Relaxed structures from a DFT study of Si (Fd-3m) with Ti on 1.56% of the Si sites (7.7×10²⁰ cm⁻³); periodic array of neutral dopants, at the undoped r2SCAN lattice

They can include metastable forms, forms that only their symmetry keeps from distorting, and reference structures, such as a clean host or a free molecule. Many lattices were held, and may come from another functional.

A doped cell (63 Si and 1 Ti atoms), relaxed in r2SCAN on the undoped crystal's lattice:
64
Lattice="10.8887 0 0 0 10.8887 0 0 0 10.8887" pbc="T T T"
Si 0.662 0.679 0.7
Si 6.149 0.687 0.7
Si 3.408 3.426 0.7
Si 8.849 3.405 0.678
Si 0.683 6.127 0.678
Si 6.126 6.128 0.678
Si 3.4 8.827 0.701
Si 8.848 8.851 0.678
Si 4.765 2.044 2.043
Si 7.487 4.767 2.04
Si 10.21 7.49 2.039
Si 2.043 10.21 2.042
Si 10.199 2.044 2.05
Si 2.044 4.777 2.051
Si 4.765 7.477 2.051
Si 7.499 10.212 2.051
Si 3.404 0.683 3.401
Si 8.849 0.684 3.401
Si 0.683 3.405 3.4
Si 6.126 3.405 3.402
Si 3.405 6.127 3.401
Si 8.849 6.128 3.401
Si 0.682 8.85 3.402
Si 6.126 8.85 3.401
Si 2.044 2.044 4.759
Si 7.498 2.043 4.751
Si 4.765 4.777 4.751
Si 10.21 4.766 4.762
Si 2.044 7.477 4.751
Si 7.487 7.489 4.763
Si 4.765 10.212 4.759
Si 10.198 10.212 4.751
Si 0.66 0.688 6.101
Si 6.148 0.679 6.102
Si 3.4 3.427 6.102
Si 8.848 3.404 6.123
Si 0.683 6.128 6.123
Si 6.126 6.127 6.124
Si 3.408 8.829 6.101
Si 8.849 8.85 6.124
Si 4.847 2.126 7.403
Si 1.96 10.129 7.401
Si 10.207 2.044 7.484
Si 2.043 4.769 7.485
Si 7.499 4.777 7.485
Si 4.765 7.487 7.485
Si 10.199 7.477 7.485
Si 7.49 10.211 7.485
Ti 3.405 0.679 8.846
Si 8.849 0.683 8.846
Si 0.661 3.426 8.841
Si 6.148 3.427 8.849
Si 3.405 6.128 8.845
Si 8.849 6.127 8.845
Si 0.661 8.828 8.849
Si 6.149 8.827 8.841
Si 7.49 2.044 10.206
Si 4.765 4.769 10.206
Si 10.199 4.777 10.205
Si 2.043 7.486 10.206
Si 7.499 7.477 10.206
Si 10.208 10.211 10.206
Si 1.963 2.125 10.287
Si 4.849 10.127 10.29
